SrCu2SiS4 [I-42m, tetragonal], (001)-plane biaxial strain: +2.4% / SevenNet-0 (machine-learned potential) (remark: without LO-TO splitting) / top zone-centre optical mode: 455 cm^-1
MgBe4SSe4 [I-4m2, tetragonal] / r2SCAN meta-GGA / lowest ω_opt(Γ) (< 0 if imaginary): 65.05 cm^-1
Zr2Fe2Al [C2/m, monoclinic] / WC / density of states within about 0.4 eV of the Fermi energy: 0.924 states/eV per atom
CsRbAsBr5 [Imm2] / GGA-PBEsol / formation energy: -1.28 eV/atom
Pb4Bi2O [I4/mmm, tetragonal] / GGA-PBEsol / formation energy: -0.23 eV/atom
fluorite-type LaH2 [Fm-3m], +1% biaxial strain in the (110) plane / GGA-PBEsol / density of states within about 0.2 eV of the Fermi energy: 0.323 states/eV per atom / avg. Fermi velocity vF: 5.012 10⁵ m/s / Drude plasma energy ħω_p averaged over directions: 3.897 eV / orientationally averaged ρλ figure of merit: 16.95 10⁻¹⁶ Ω m² / strain energy: 1.236 meV per atom / mean in-plane stress σ∥ (positive = tensile): 1.329 GPa; vs experiment: LaH2 (Fm-3m): plasma energy = 3.88 eV (film, ellipsometry)
Y2Cu3In [Cm, monoclinic] / optPBE-vdW / computed VBM–CBM gap: 0.00 eV
ZrTaIr2 [Pm, monoclinic] / GGA-PBEsol / Poisson's ratio (Voigt–Reuss–Hill average): 0.368 / polycrystalline longitudinal sound velocity: 4.517 km s⁻¹ / polycrystalline shear wave velocity: 2.065 km s⁻¹ / Debye temperature from elastic constants: 269.8 K
tetragonal BaNi2P4 / r2SCAN meta-GGA / density of states within about 0.2 eV of the Fermi energy: 0.393 states/eV per atom
Ni3CuN [Pm-3m, cubic] / SOGGA11 / density of states within about 0.2 eV of the Fermi energy: 1.100 states/eV per atom
ordered ZnIn1.5Ga0.5O4 [R-3m, rhombohedral] / r2SCAN+D4 / atomic volume: 12.0 Å3/atom
V2GaC [R-3m, rhombohedral] / r2SCAN meta-GGA / formation energy: -0.54 eV/atom
Ga2Al2N3Sb [P3m1, trigonal], at 5 GPa / r2SCAN-L / density of states within about 0.2 eV of the Fermi energy: 0.137 states/eV per atom
ordered Hf0.5Zr0.5O2 [Pmn2_1, orthorhombic] / r2SCAN meta-GGA / Debye temperature from elastic constants: 518.8 K
rhombohedral Al4C3 [R-3m, rhombohedral], +3.6% shear deformation between [0001] and [11-20] / GGA-PBEsol / computed minimum direct energy gap: 1.883 eV
TiNb2 [I4/mmm, tetragonal] / HSE06 hybrid DFT / atomic volume: 17.6 Å3/atom